Q: What does LDA on r²SCAN+rVV10 geometries give for a shorted capacitor of polar (Pca21) ZrO2 (111) between Ti(0001) electrodes (6 cation planes thick, hcp Ti strained to fit the film, single domain, polarization counted from cubic fluorite) (remark: the same calculation in HSE06 missed its lab check; the electrode is strained by up to 7.4%; an electrode reconstructed; an interface reacted)?
A: The n-type Schottky barrier with polarisation pointing away from the interface is 0.72 eV, the electron barrier height for polarization directed toward the interface is 0.79 eV, the hole Schottky barrier height with polarization pointing away from the interface is 3.05 eV and the φ_Bp at the interface where P points from the film into the electrode is 2.97 eV.

Task: estimate the DFT (r2SCAN) result for Cu_i at the 30° As-core Shockley partial in GaAs (space group #216) (Burgers vector 1/6⟨112⟩, line along ⟨110⟩, glide plane (111), core structure: glide set, with its core atoms paired along the line, one defect per 16.0 Å of line) (remark: this method missed its lab check in Si; includes the potential of a charged line, which depends on the cell).
Answer: defect–dislocation binding energy at E_F = E_V + 0.1 eV, positive for attraction 0.57 eV and defect–dislocation binding energy at E_F = E_V + 0.65 eV, positive for attraction 1.67 eV

Task: estimate the r²SCAN+rVV10 result for Co adatom on a free-standing 1T-HfSe2 monolayer containing a single top-layer Se vacancy (adsorption geometry, approach from the underside).
Answer: Q_B(Co) -0.32 e, d_min(Co–Se) 2.31 Å and d_min(Co–Hf) 2.57 Å

Q: What does r²SCAN+rVV10 give for a zero-bias MIM junction of FE Hf0.5Zr0.5O2(001) (Pca2_1) with W(110) on both sides (8 cation planes thick, ordered alloy, bcc W strained to fit the film, single domain, polarization counted from cubic fluorite, with Si in place of all the outermost cations at its top interface, polarized toward the top interface, at the interface that the polarization points toward) (remark: not checked against measurements; the film reconstructed here)?
A: The distance along the interface normal from the film's last cations to the 1st electrode layer is 2.37 Å, the intralayer buckling of the electrode's 1st layer is 0.32 Å, the Q_Bader/A of the electrode's nearer half is 4.20 e/nm², the mean QTAIM charge of the outermost O atoms in the film is -1.46 e and the largest outward offset of the film's O from its terminal cation layer is 1.18 Å.

Q: What does hybrid DFT (HSE06) give for a C self-interstitial paired with a N interstitial (C(i)–N(i)) in 4H-SiC (space group #186) (4H polytype, charge 0, spin 1/2, about C1 symmetry, nucleus: C with 1 N at 1.43 Å, 1 C at 1.50 Å and 2 Si at 1.84 to 1.85 Å, 1.5 Å from the atom with the most spin) (remark: this charge is never the stable one)?
A: The isotropic HFCC for ¹³C is -18.2 MHz, the b(¹³C) (where A∥ = a + 2b) is 5.48 MHz, the Voronoi atomic spin population ρ is 0.045 electrons, the s-orbital spin population in the atom's PAW sphere is -0.002 electrons and the N_p↑ − N_p↓ in the atom's PAW sphere is 0.012 electrons.

Q: What does TASK on r²SCAN geometries give for bulk InAs (F-43m) in which P substitutes for 6.25% of the As (N_P = 1.1×10²¹ cm⁻³) (regular array of uncharged dopant atoms, r2SCAN+rVV10-optimized cell of the undoped host, spin-orbit effects omitted) (remark: not checked against measurements)?
A: The no. of free carriers per dopant (host conduction or valence band) is 0.00.

Q: What does ωB97M-V//ωB97X-D3(BJ) give for H atom loss from gas-phase WO2H2⁻ to give WO2H⁻ (remark: not checked against measurements; a ground state's spin is unsure; spin-contaminated)?
A: The fragmentation energy at 0 K is 3.34 eV.

Q: What does DFT (r2SCAN) give for an In atom (bonded to 4 O; to 5 O without the defect; 2.72 Å from the defect) at an O vacancy holding two H (charge +2; as one H on metal and a hydroxyl; the missing O was bonded to 2 In and 2 Zn; nearest metals Zn at 1.9 Å, Zn at 2.0 Å, In at 2.3 Å, In at 2.7 Å and Ga at 3.5 Å) in amorphous InGaZnO4 of low density (5.24 g/cm³) (remark: not checked against measurements; a learned potential made the glass; without the cell's charged background, about 0.2 eV higher per unit of positive charge; with the core hole its sign may differ)?
A: The initial-state In 1s binding energy relative to the average for indium in the defect-free film is 0.15 eV and the change in the atom's initial-state In 1s binding energy on introducing the defect is 0.30 eV.

Q: What does r²SCAN-D4//PBE0-D3(BJ) give for the gas-phase reaction BaF2 → BaF + F (remark: not checked against measurements)?
A: The bond dissociation energy at 298 K (as an enthalpy) is 589.9 kJ/mol.

Q: What does rev-vdW-DF2 give for Ru(CH3C(CH)C(CH2)CH3)(CO)3(ads) → Ru(CO)3(ads) + CH3C(CH)C(CH2)CH3(ads) on Ru(10-11) (remark: this method puts whole depositions too far uphill; a ligand is bound by another atom than usual)?
A: The ΔE_rxn (species adsorbed separately) is -0.28 eV.

Q: What does r²SCAN+rVV10//rev-vdW-DF2 give for RuH(PF3)3 adsorbed on CsCl-type RuSi(110) with Ru/Si termination (remark: the same calculation in rev-vdW-DF2 missed its lab check)?
A: The energy of formation from Ru(s), HF(g), PH3(g) and H2(g) is -8.99 eV.

Q: What does rev-vdW-DF2//r²SCAN+rVV10 give for the etch step (*Ge)(*GeH)(*Si)Si(OH) + HCl(g) → (*Ge)(*GeH)(*Si)SiCl + H2O(g) (HCl replacing OH) on Si0.5Ge0.5(100) fully covered by OH–Si–Ge–H dimers, with the adsorbates on alternating sides of the row (Si site, nearest neighbors before the step: O 1.66 Å, Si 2.36 Å, Ge 2.40 Å, Ge 2.47 Å, bond broken: 1.66 Å, cell area: 1.22 nm²) (remark: not checked against measurements; one random arrangement of the alloy)?
A: The energy of adsorption before reaction (negative = favourable) is -0.47 eV, the E(separated products) − E(separated reactants) is -0.26 eV, the adsorbed product complex energy with respect to the isolated reactants is -0.63 eV and the desorption energy of the gas-phase product is 0.37 eV.

Task: estimate the HSE06 on r²SCAN geometries result for the nearest metal to an H on metal at an O vacancy holding one H (charge -1; with two electrons trapped on metals) in amorphous indium gallium zinc oxide with an atomic ratio of In:Ga:Zn = 2:3:1 (remark: such values missed their lab check; a learned potential made the glass; most sites may ionize in a larger cell; some sites include a lasting rearrangement of the glass; most sites are probably less stable than at charge +1).
Answer: average absolute value of e²qQ/h (C_Q) for ⁷¹Ga at 6 such sites occupied by gallium 21.6 MHz, lowest absolute value of e²qQ/h (C_Q) for ⁷¹Ga among 6 such sites occupied by gallium 15.2 MHz, maximum absolute ⁷¹Ga quadrupolar coupling constant C_Q among 6 sites where that atom is Ga 38.8 MHz and 1σ spread in the absolute ⁷¹Ga quadrupole coupling constant C_Q across 6 sites where the atom is Ga 9.2 MHz

Q: What does PBEsol ΔSCF on r²SCAN+rVV10 geometries give for a C atom (bonded to 3 H and Al; one of 2 alike) of intact adsorbed AlHMe2 on Si(100)-(2×1), with one OH and one H on each dimer, and every OH on the same side of the row (coverage 0.85 per nm²) (remark: its lab check passed, but had no case like this)?
A: The binding energy E_b of the carbon 1s level with respect to the vacuum level of the surface without adsorbates (calibrated to one measured line) is 287.39 eV.

Task: estimate the DFT-PBEsol result for Li2RhGa (space group #216).
Answer: a-axis length 5.915 Å
As measured, Li2RhGa (F-43m) has a = 6.032 Å (diffraction).

Q: What does r²SCAN ΔSCF on r²SCAN+rVV10 geometries give for a Si atom (in Cl4H2NSi2; bonded to 3 Cl and Si) of the adsorbed product of the step N-Si(SiCl3)Cl2* + NH3 → N-Si(SiCl3)Cl(NH2)* + HCl (earlier: Si2Cl6 binds at N-H and loses Cl as HCl; SiCl3 = trichlorosilyl) on β-Si3N4(0001) slab terminated by 6.0 NH2 and 6.0 NH per square nanometer of surface (adsorbed at a surface density of 0.67 × 10¹⁴ per cm²) (remark: not checked against measurements; the product may have lower forms)?
A: The ΔBE(Si 2p3/2) vs. Si bonded to 3 Cl and Si in Si2Cl6(g) is -2.23 eV, the initial-state Si 2p3/2 binding energy shift with respect to Si bound to 3 Cl and another Si in gaseous Si2Cl6 is -1.39 eV and the relaxation contribution to the Si 2p3/2 chemical shift, referenced to silicon bonded to 3 Cl and one Si in the free Si2Cl6 molecule is -0.84 eV.

Q: What does HSE06 on r²SCAN geometries give for an O vacancy holding one H (charge 0; as H on metal; the missing O was bonded to 1 In and 3 Zn; nearest metals Zn at 1.9 Å, Zn at 2.2 Å, In at 2.2 Å, Zn at 2.4 Å and Zn at 3.2 Å) in amorphous indium gallium zinc oxide with an atomic ratio of In:Ga:Zn = 2:1:3 (remark: not checked against measurements; a learned potential made the glass; it may ionize in a larger cell; this form is never the stable one in HSE06)?
A: The square root of the second central moment of the full EPR spectrum due to In, Ga and H hyperfine interactions is 67.3 mT, the rms EPR linewidth ΔB_rms (whole pattern, In, Ga and H hyperfine structure, top-contributing nucleus left out) is 18.7 mT and the normalized participation ratio of the spin density (~160-atom cell) is 0.046.

Task: estimate the hybrid DFT (HSE06) result for a F interstitial (F(i)) in normal spinel MgAl2O4 (remark: the guest may have taken a host atom's site; this charge state isn't settled).
Answer: closest fluorine–aluminum distance, charge state +2 1.97 Å

Q: What does HSE06-D3(BJ)//r²SCAN+rVV10 give for the etch step *OH + *OH → *O + H2O(g) (H2O forming from OH and a neighbouring OH; once the site has reacted with 2 HBr) on HfO2(001) (monoclinic phase, bare surface) (1.06 nm^2 surface supercell) (remark: not checked against measurements; the initial surface may have a lower form; the surface is metastable, as it has a lower form)?
A: The ΔE_rxn (to separated products) is 1.81 eV.

Q: What does DFT (r2SCAN) give for an In atom (bonded to 6 O at 2.10 to 2.48 Å) in amorphous indium gallium zinc oxide with an atomic ratio of In:Ga:Zn = 5:1:3 (no defects, quench #4) (remark: such values missed their lab check, which had only other elements; a learned potential made the glass)?
A: The C_Q (e²qQ/h) of ¹¹⁵In is 151 MHz and the asymmetry parameter η of the electric field gradient tensor is 0.81.

Task: estimate the scalar-relativistic ωB97M-V result for a pair of neutral Cd and Sn atoms in vacuum (energies in the center-of-mass system, collision at zero impact parameter, lowest state found) (remark: not checked against measurements).
Answer: minimum approach distance at an energy of 1 eV 2.215 Å, minimum approach distance at an energy of 3 eV 2.035 Å, minimum approach distance at an energy of 10 eV 1.776 Å, minimum approach distance at an energy of 30 eV 1.517 Å, minimum approach distance at an energy of 100 eV 1.237 Å and minimum approach distance at an energy of 300 eV 0.981 Å

Task: estimate the ωB97M-V//ωB97X-D3(BJ) result for formation of the F⁺ fragment ion from gaseous C6F14⁺ by neutral loss of CF3CF2CFCF2CF2CF3 (parent molecule: perfluorohexane) (remark: not checked against measurements).
Answer: fragmentation energy at 0 K 10.57 eV

Q: What does ωB97M-V/C-PCM//B3LYP-D4 give for the aqueous reaction of H2O2 with GeHF2-GeH3 (a model cluster for germanium) that oxidizes the Ge–Ge bond (stepwise oxidation mechanism, 3 additional explicit waters, etchant concentration 1 mol/L) (remark: this method missed its lab check)?
A: The Gibbs energy change ΔG for forming the prereaction complex from the separated reactants at 25 °C is 16.9 kJ/mol, the free energy of activation from the separated reactants to the first transition state at 25 °C (Ge–O bond formation with 2 hydrogen transfers) is 58.7 kJ/mol, the ΔG(separated reactants → intermediate adduct) at 25 °C is 53.6 kJ/mol, the second transition-state free energy at 25 °C for germanium–oxygen bond formation with hydrogen transfer and cleavage of the Ge–Ge and O–O bonds, referenced to infinitely separated reactants is 112.5 kJ/mol and the relative Gibbs energy of the post-reaction complex (25 °C, separated reactants as zero) is -362.5 kJ/mol.

Task: estimate the r²SCAN-D4/SMD//B3LYP-D4 with no outer waters result for the aqueous conversion of [Mg(HPO4)(H2O)5] (octahedral, singlet, ligand bound by 1 phosphoryl O, protonated at phosphoryl O) to [Mg(HPO4)(H2O)4] (octahedral, singlet, ligand bound by 2 phosphoryl O, protonated at phosphoryl O) (balanced by liquid water; ligand, in any protonation state: phosphate) (remark: not checked against measurements).
Answer: standard Gibbs energy change at 25 °C 14.5 kJ/mol